Simulation summary

r²SCAN+rVV10 run on LuWN3 (Pmn21), no spin finished: average volume per atom = 11.6 Å³/atom
r²SCAN+rVV10 run on triclinic In2ZnNa2S5 (P-1) finished: average volume per atom = 20.0 Å³/atom
r²SCAN run on orthorhombic CoGe2 (Cmce) finished: average volume per atom = 14.1 Å³/atom
GGA-PBE run on trigonal CrMnNaCl6 (P-31c) finished: average volume per atom = 22.1 Å³/atom
r²SCAN run on rhombohedral InKS2 (R-3m) finished: average volume per atom = 24.0 Å³/atom [observed: InKS2 (C2/c): volume = 27.91 Å³/atom (diffraction)]
r²SCAN run on cubic TcTi3 (Fm-3m) finished: average volume per atom = 16.0 Å³/atom
r²SCAN run on LuCuAu (Imm2) finished: average volume per atom = 18.6 Å³/atom
r²SCAN run on monoclinic PtCuAsS3 (P2_1) finished: average volume per atom = 17.0 Å³/atom
r²SCAN run on cubic AgCo3N (Pm-3m) finished: average volume per atom = 11.1 Å³/atom
GGA-PBE run on trigonal PtPdPrB (P3_212) finished: average volume per atom = 17.6 Å³/atom
GGA-PBE run on Os2BeSi (Fm-3m) finished: average volume per atom = 12.0 Å³/atom
r²SCANh run on Cu6B24S13 (F23) finished: average volume per atom = 13.7 Å³/atom
r²SCAN+rVV10 run on monoclinic SnGaPd4Ba2 (P2/m) finished: average volume per atom = 24.4 Å³/atom
GGA-PBE run on rhombohedral VTiC2 (R-3m) finished: average volume per atom = 9.5 Å³/atom
PBE0 run on orthorhombic AlO2H (Pmn2_1) finished: average volume per atom = 7.0 Å³/atom [observed: volume = 7.05 Å³/atom (diffraction)]
GGA-PBE run on spinel Sc2FeS4 finished: average volume per atom = 20.6 Å³/atom [observed: volume = 20.68 Å³/atom (diffraction)]
r²SCAN run on monoclinic V2Cu3Li3O8 (Pm) finished: average volume per atom = 10.9 Å³/atom
r²SCAN run on orthorhombic Co2FeCaB2 (Cmmm) finished: average volume per atom = 11.1 Å³/atom
r²SCAN run on cubic ReVNb2 (Fm-3m) finished: average volume per atom = 16.0 Å³/atom
r²SCAN run on cubic PbCdNa2 (F-43m) finished: average volume per atom = 25.0 Å³/atom [observed: volume = 25.22 Å³/atom (diffraction)]
r²SCAN+U run on Ba3Ni3ReO12 (Cm) finished: average volume per atom = 13.2 Å³/atom
r²SCAN run on KNaCrO4 (P-3) finished: average volume per atom = 16.6 Å³/atom
HSE run on rhombohedral PbAg2BaS3 (R-3m) finished: average volume per atom = 25.1 Å³/atom
r²SCAN run on monoclinic Sm(OH)S·H2O (Cm) finished: average volume per atom = 12.7 Å³/atom
r²SCAN run on WReRh (Ama2) finished: average volume per atom = 14.7 Å³/atom
HSE run on tetragonal HfNa6O5 (I4mm) finished: average volume per atom = 13.2 Å³/atom
r²SCAN+rVV10 run on orthorhombic AgBaO2Cl (Cmcm) finished: average volume per atom = 20.9 Å³/atom
HSE run on RbRa2Nb3O10 (Cmc21) finished: average volume per atom = 15.6 Å³/atom
r²SCAN run on cubic CdMn3N (Pm-3m) finished: average volume per atom = 13.3 Å³/atom
r²SCAN+U run on Fe(OH)3 (R3c) finished: average volume per atom = 7.9 Å³/atom
r²SCAN+U+rVV10 run on tetragonal MnGeO4 (I4_1md) finished: average volume per atom = 9.2 Å³/atom
r²SCANh run on CsFe(CO3)2 (R-3) finished: average volume per atom = 14.0 Å³/atom